Q: What does r2SCANh give for RhTa7Nb7ReO40 [Cm]?
A: The formation energy is -2.71 eV/atom.

Q: What does DFT (r2SCAN) give for VCrCo2 [No. 225]?
A: The formation energy is -0.03 eV/atom.

Task: estimate the DFT (r2SCAN) result for Pd3AuZn3In [No. 160].
Answer: formation energy -0.47 eV/atom

Task: estimate the DFT (r2SCAN) result for MoB [No. 141].
Answer: formation energy -0.53 eV/atom
When MoB (I41/amd) is measured, the formation enthalpy is -104 kJ/mol, or -0.538 eV per atom (at 298 K).

Task: estimate the r2SCAN+rVV10 result for PbMn2O6 [No. 162].
Answer: formation energy -1.76 eV/atom

Q: What does r2SCAN+rVV10 give for LiInZr2S6 [No. 141]?
A: The formation energy is -1.50 eV/atom.

Task: estimate the DFT (r2SCAN) result for ScHf3Pt4Sn4 [No. 215].
Answer: formation energy -1.09 eV/atom

Q: What does DFT (PBEsol) give for SrGeN2 [No. 19]?
A: The formation energy is -0.67 eV/atom.

Q: What does hybrid DFT (HSE06) give for CaSnGeO5 [No. 15]?
A: The formation energy is -2.15 eV/atom.

Q: What does DFT (r2SCAN) give for Ti2Ru4SnGe [I41/amd]?
A: The formation energy is -0.69 eV/atom.

Task: estimate the r2SCAN+rVV10 result for Li2VF6 [No. 62].
Answer: formation energy -3.20 eV/atom

Task: estimate the r2SCAN+rVV10 result for CaZr3N4 [No. 221].
Answer: formation energy -1.89 eV/atom